- BaMn₂P₂ (barium manganese phosphide) in I4/mmm, no. 139: r2SCAN0 average volume per atom 22.6 Å3/atom; vs measured: volume 21.29 Å³/atom (diffraction)
- Cs2AgF4 in Cmce: B3LYP average volume per atom 22.9 Å3/atom; vs measured: Cs2AgF4 (I4/mmm): volume 21.27 Å³/atom (diffraction)